Simulation summary

antifluorite dimagnesium germanide(111) surface, slab thickness = 7.3 Å
functional: HSE06+D3(BJ)
calculated electronic band gap: 1.2 eV
experiment: bulk Mg2Ge (cubic, Fm-3m): band gap 0.55 eV

chalcopyrite AGS(110) surface, slab thickness = 8.0 Å
functional: PBEsol
calculated electronic band gap: 1.8 eV
experiment: bulk AgGaS2 (I-42d): band gap 2.56 eV

orthorhombic GeS in Pnma, sheet, 2 layers
functional: HSE06
calculated electronic band gap: 2.3 eV
experiment: GeS (Pnma): band gap 1.6 eV (nanostructure, 60 layers, absorption edge)

NiCo2FeB2 in Cm
functional: PBE
calculated electronic band gap: 0.0 eV